r2SCAN+rVV10 gives a 2D sheet of orthorhombic AgS2 (Fmmm) (1 layer thick) an ionization potential of 5.76 eV.
PBEsol gives CsNiF3 (R3m) a largest spin moment on one atom of 1.643 μB. Experiment gives CsNiF3 (P63/mmc) an ordered moment of 2.26 μB (for Ni, neutron diffraction).